First-principles data

Task: estimate the r²SCAN+D3(BJ)-ATM result for WSTe (R3m, rhombohedral).
Answer: calculated direct gap E_g,dir 1.622 eV

Q: What does HSE06 give for the (010) surface of Sn2SiGe3 (Cm) (8.4 Å film, hydrogen-capped)?
A: The calculated direct gap E_g,dir is 1.849 eV.

Task: estimate the HSEsol result for InSb3Se3Te3 (Cm).
Answer: calculated direct gap E_g,dir 0.642 eV

As measured, In0.2Ga0.8As (alloy, F-43m) has a band gap of 1.13 eV (film, 300 K, direct; epitaxial single crystal on (100) GaAs, n = 1e17-1e18 cm-3, electroreflectance).
Task: estimate the HSEsol result for ordered In₀.₂Ga₀.₈As (Imm2, orthorhombic) (remark: doubtful: the result may owe much to the strain of another method's geometry).
Answer: calculated direct gap E_g,dir 0.646 eV

As measured, Cd0.2Zn0.8S (alloy, F-43m) has a band gap of 3.25 eV (film, 190 nm, optical absorption).
Q: What does LDA give for the (1 0 0) face of ordered Cd₀.₂Zn₀.₈S (I4̄m2, tetragonal) (3.9 Å film)?
A: The calculated direct gap E_g,dir is 2.647 eV.

Measurements on bulk PbI2 (4-layer polytype, P63mc) find a band gap of 2.56 eV (4.2 K).
Q: What does PBEsol+D3(BJ) give for a two-dimensional crystal of lead iodide (PbI₂) (P6₃mc, hexagonal) (3 layers)?
A: The calculated direct gap E_g,dir is 2.227 eV.

Task: estimate the GGA-PBE result for the (0 0 1) face of orthorhombic NaBF₄ (10.4 Å film).
Answer: calculated direct gap E_g,dir 7.720 eV

Task: estimate the LDA result for the (11-20) surface of Cd2SeTe (P3m1) (4.4 Å film).
Answer: calculated direct gap E_g,dir 2.173 eV

Q: What does HSE06@PBE give for the (010) surface of Al4P2AsSb (Cm) (6.1 Å film) (remark: doubtful: the step to a band edge, which was taken from another method's bands, may not hold here)?
A: The calculated direct gap E_g,dir is 0.839 eV.

Task: estimate the HSE06 result for rubidium gold sulfide (RbAuS) (Cmcm, orthorhombic).
Answer: calculated direct gap E_g,dir 3.137 eV

Q: What does HSE06@PBE give for the (0 1 0) face of ordered Hf₀.₅Zr₀.₅S₂ (P2₁/c, monoclinic) (9.4 Å film)?
A: The calculated direct gap E_g,dir is 1.836 eV.

Q: What does GLLB-SC give for the (010) surface of Ga2AlAs3 (Imm2) (12.2 Å film)?
A: The calculated direct gap E_g,dir is 2.062 eV.

Q: What does HSE06@PBE give for the (1 1 0) face of ordered Ge₀.₅Si₀.₅O₂ (C222₁, orthorhombic) (15.2 Å film)?
A: The calculated direct gap E_g,dir is 6.032 eV.

Task: estimate the GGA-PBEsol result for the (112̄0) face of ordered Sn₀.₂₅Si₀.₇₅ (P3m1, trigonal) (6.0 Å film, hydrogen-capped).
Answer: calculated direct gap E_g,dir 2.310 eV

Q: What does HSE06 give for Ge₂Sc₂Se₅ (P3̄m1, trigonal)?
A: The calculated direct gap E_g,dir is 1.200 eV.

Q: What does PBE+D3(BJ) give for the (112̄0) face of AlB₃P₂As₂ (R3m, rhombohedral) (3.4 Å film)?
A: The calculated direct gap E_g,dir is 1.561 eV.